Simulation summary

PET-MAD-S 1.6 (machine-learned potential) gives PbRaSe2 (space group R-3m) (remark: without LO-TO splitting) a highest Γ-point phonon frequency of 145 cm⁻¹.
HSE06 predicts that CaCdZnO<sub>3</sub> (space group P2<sub>1</sub>/m, no. 11) has a theoretical direct band gap of 2.911 eV.
r2SCAN predicts that Zr<sub>2</sub>VCrGe<sub>2</sub> (space group Immm, no. 71) (remark: doubtful) has a net magnetic moment μ of 0.1 μB per atom.
MS2 gives ordered Ga<sub>0.5</sub>In<sub>0.5</sub>As<sub>0.75</sub>Sb<sub>0.25</sub> (space group Fmm2, no. 42) (remark: doubtful: it includes the strain energy of another functional's geometry) an E<sub>f</sub> of -0.2 eV/atom.
LDA predicts that CaSF (space group C2/m, no. 12) (remark: without LO-TO splitting) has a highest Γ-point phonon frequency of 518 cm⁻¹.
SevenNet-0 (machine-learned potential) gives Ta<sub>2</sub>O<sub>5</sub> (space group Cmmm, no. 65) a volume of 14 Å³ per atom. Experiment gives Ta2O5 (Pmmm) a volume of 12.73 Å³/atom (diffraction).
PET-OMAD-S (machine-learned potential) gives CsNaSe (space group P-6m2, no. 187) (remark: without LO-TO splitting) a highest Γ-point phonon frequency of 205 cm⁻¹.
PBEsol gives LaYTl<sub>2</sub>S<sub>4</sub> (space group P2/m, no. 10) an ε<sub>∞</sub> (isotropic average) of 7.465 and a n<sub>avg</sub> (long-wavelength limit, mean over directions) of 2.732.
r2SCAN predicts that Ti<sub>3</sub>Cu<sub>4</sub>Ga<sub>2</sub> (space group P-62m, no. 189) has a volume of 14 Å³ per atom.
TM predicts that MgPb<sub>5</sub> (space group P-62m, no. 189) has a density of electronic states g(E) within roughly 0.2 eV on either side of the Fermi level of 0.534 states/eV per atom.
r2SCAN+D3(BJ) gives TiTeSe (space group Cm, no. 8) an E<sub>f</sub> of -1.1 eV/atom.
PBEsol gives In<sub>2</sub>ZnSnN<sub>4</sub> (space group Pm, no. 6) a G<sub>H</sub> of 57.35 GPa, an isotropic Young's modulus in the Voigt–Reuss–Hill (VRH) scheme of 151.0 GPa, a VRH Poisson's ratio of 0.317, a polycrystalline longitudinal sound velocity of 5.633 km s⁻¹, a speed of sound (shear waves, polycrystal) of 2.919 km s⁻¹ and a θ<sub>D</sub>^el of 399.0 K.
PET-OMAD-S (machine-learned potential) gives MoNiSi<sub>2</sub> (space group P4/nmm, no. 129) (remark: without LO-TO splitting) a highest Γ-point phonon frequency of 447 cm⁻¹.
SCAN+rVV10 gives NaLiSe (space group P4<sub>2</sub>/mmc, no. 131) an electron effective mass m* of 0.28 mₑ.
DD-r2SCANH gives H3SBr (space group R3m) a theoretical direct band gap of 6.924 eV.
PET-OMat-S (machine-learned potential) predicts that YAgSn<sub>2</sub>S<sub>4</sub> (space group P2/m, no. 10) has an E<sub>f</sub> of -0.8 eV/atom.